With SCAN, we obtain for tetragonal AgMgCsTe$_{2}$ (space group I-4m2) (remark: doubtful: it includes the strain energy of another functional's geometry) an E$_{f}$ of -0.91 eV atom⁻¹.
Calculations on tetragonal Mo$_{3}$TaNb$_{4}$ (space group P4/mmm) with PET-MAD-S 1.6 (machine-learned potential) (remark: without LO-TO splitting) yield a highest phonon wavenumber at q = 0 (without LO–TO splitting) of 230 cm-1.
Calculations on monoclinic Al$_{5}$In$_{2}$N$_{4}$As$_{3}$ (space group Cm) (in the unit cell of In$_{2}$Ga$_{5}$N$_{4}$As$_{3}$) with DFT-r2SCAN yield a density of electronic states g(E) within roughly 0.4 eV on either side of the Fermi level of 0.065 states/eV per atom.
Calculations on MoRh2 (space group P63/mmc) with DFT-PBEsol yield a V/N of 14.3 Å3/atom.
Calculations on trigonal ordered CaAuAs$_{0.5}$P$_{0.5}$ (space group P3m1) (under +1.8% shear between [0001] and [11-20]) with SG4 yield a calculated band-gap energy of 0.00 eV.
Calculations on Y2Co4AlGa3 (space group Amm2) with HSEsol yield a calculated band-gap energy of 0.00 eV.
With DFT-r2SCAN, we obtain for trigonal Al$_{2}$Pt$_{2}$LuMg (space group P-3m1) a V/N of 17.5 Å3/atom.
Calculations on cubic IrHfLiGe (space group F-43m) (in the unit cell of LiHfIrSn) with DFT-r2SCAN yield an average nearest-neighbor distance of 2.779 angstrom and an average nearest-neighbor distance at the 8-coordinate Ge site of 2.779 angstrom.
With DFT-PBEsol, we obtain for orthorhombic ZnGeN$_{2}$ (remark: without LO-TO splitting) a highest phonon wavenumber at q = 0 (without LO–TO splitting) of 761 cm-1. In the lab, ZnGeN2 (Pna21) shows a highest zone-centre phonon of 785.9 cm⁻¹ (single crystal, polarized micro-Raman).
With DFT-r2SCAN, we obtain for orthorhombic Pd$_{8}$VNb (space group Cmmm) a V/N of 15.0 Å3/atom.
With rVV10, we obtain for RuO4 (space group C2/c) a lowest q = 0 optical phonon frequency ν$_{opt}$ (minus sign if imaginary) of 48.84 cm-1.
With rVV10, we obtain for trigonal ordered ZrSSe$_{0.5}$Te$_{0.5}$ (space group P3m1) (remark: without LO-TO splitting) a highest phonon wavenumber at q = 0 (without LO–TO splitting) of 304 cm-1.
Calculations on rhombohedral AlNaTe$_{2}$ (space group R-3m) with DFT-PBEsol yield a Hill shear modulus of 23.63 GPa, an aggregate Young's modulus Y (VRH) of 58.59 GPa, an elastic stiffness coefficient c$_{11}$ of 84.28 GPa, an elastic stiffness coefficient c$_{12}$ of 24.81 GPa and an elastic stiffness coefficient c$_{13}$ of 17.18 GPa.
With DFT-PBEsol, we obtain for orthorhombic ordered Zn$_{0.5}$Hg$_{0.5}$S$_{0.25}$Se$_{0.25}$Te$_{0.5}$ (space group Cmm2) a lowest q = 0 optical phonon frequency ν$_{opt}$ (minus sign if imaginary) of 22.85 cm-1.
Calculations on VNi5 (space group C2/m) (+1.5% uniaxial strain along [001]) with DFT (LDA) yield a density of electronic states g(E) within roughly 0.2 eV on either side of the Fermi level of 1.028 states/eV per atom.
Calculations on trigonal Pt$_{2}$Hf$_{3}$SSe$_{9}$ (space group P3m1) with rVV10 yield a bulk modulus K of 39 GPa.
Calculations on Sr3SSe2 (space group Immm) with TM yield an E$_{f}$ of -2.19 eV atom⁻¹.
With DFT-r2SCAN, we obtain for rhombohedral ordered Ba$_{0.5}$Sr$_{0.5}$I$_{0.5}$Cl$_{1.5}$ (space group R3m) a mean electronic dielectric constant ε$_{∞}$ of 2.911, a direction-averaged n(0) of 1.706 and a Δn (n$_{e}$ − n$_{o}$) of -0.010.
Calculations on monoclinic ZnCdMgTe$_{3}$ (space group P2) with AM05 yield a V/N of 28.5 Å3/atom.
Calculations on tetragonal ordered RbCl$_{0.5}$Br$_{0.5}$ (space group P4/mmm) with r²SCANh yield a calculated band-gap energy of 5.78 eV.
With DFT-HSE06, we obtain for Ga2AlAs3 (space group I-4m2) a calculated band-gap energy of 1.77 eV.
Calculations on rhombohedral ordered Ga$_{0.25}$Sc$_{0.75}$N (space group R-3m) with DFT-r2SCAN yield a V/N of 10.9 Å3/atom.
Calculations on Pb5SeTe4 (space group C2/m) (+3% biaxial strain in the (010) plane, other dimensions held) with DFT-PBEsol yield an elastic strain energy of 18.23 meV per atom and a mean in-plane stress σ$_{∥}$ (positive = tensile) of 2.805 GPa.
Calculations on orthorhombic AgAuNb (space group Cmme) with SevenNet-0 (machine-learned potential) (remark: doubtful: it relaxed to a cell whose proportions differ from the given one's by over 8%; without LO-TO splitting) yield a highest phonon wavenumber at q = 0 (without LO–TO splitting) of 192 cm-1.
With DFT-HSE06, we obtain for W2TiC2Si (space group Amm2) a calculated band-gap energy of 0.00 eV.
Calculations on spinel SnZn$_{2}$O$_{4}$ with DFT-HSE06 yield a calculated E$_{g}$^dir of 2.380 eV.
With PET-MAD-S 1.6 (machine-learned potential), we obtain for tetragonal ordered Rb$_{1.5}$K$_{0.5}$Se (space group P-4m2) a Hill shear modulus of 6.77 GPa, an aggregate Young's modulus Y (VRH) of 17.70 GPa, an elastic stiffness coefficient c$_{11}$ of 24.28 GPa, an elastic stiffness coefficient c$_{12}$ of 12.17 GPa, an elastic stiffness coefficient c$_{13}$ of 9.45 GPa and an elastic stiffness coefficient c$_{33}$ of 26.98 GPa.
With DFT (LDA), we obtain for monoclinic ordered CuGaSe$_{1.5}$Te$_{0.5}$ (space group C2) (remark: doubtful: it includes the strain energy of another functional's geometry) an E$_{f}$ of -0.37 eV atom⁻¹.
With DFT-PBEsol, we obtain for orthorhombic Ga$_{6}$RuFe (space group Pmn2$_{1}$) a Hill shear modulus of 69.85 GPa, an aggregate Young's modulus Y (VRH) of 175.3 GPa, a highest Γ-point phonon frequency of the simulation cell of 336.3 cm-1, an alloy formation enthalpy from the P42/mnm parent compounds FeGa$_{3}$ and RuGa$_{3}$ of 5.251 meV per atom, a polycrystalline Poisson's ratio ν (Hill average) of 0.255 and a polycrystalline P-wave velocity of 5.397 km/s.
Calculations on PbGe7 (space group P3m1) with PET-MAD-S 1.6 (machine-learned potential) (remark: metallic, and in good metals electrons carry most of the heat; the lattice part leaves out scattering by electrons, so may be too high) yield a lowest q = 0 optical phonon frequency ν$_{opt}$ (minus sign if imaginary) of 33.94 cm-1, a directionally averaged lattice thermal conductivity κ$_{L}$ at 300 K of 12.02 W/m-K, a lattice contribution to the thermal conductivity normal to the c axis at 300 K of 14.74 W/m-K, a lattice thermal conductivity parallel to c (300 K) of 6.595 W/m-K and an isotopically pure lattice thermal conductivity κ$_{pure}$ at 300 K, averaged over x, y and z of 12.87 W/m-K.
With MACE-MPA-0 (machine-learned potential), we obtain for rhombohedral ordered Mg$_{0.25}$Hg$_{0.75}$S$_{0.5}$Te$_{0.5}$ (space group R3m) (under biaxial strain of +1% in the (0001) plane) a V/N of 32.0 Å3/atom.
Calculations on orthorhombic HfLi$_{2}$K$_{2}$Te$_{4}$ (space group C222) with DFT-r2SCAN yield a V/N of 34.7 Å3/atom.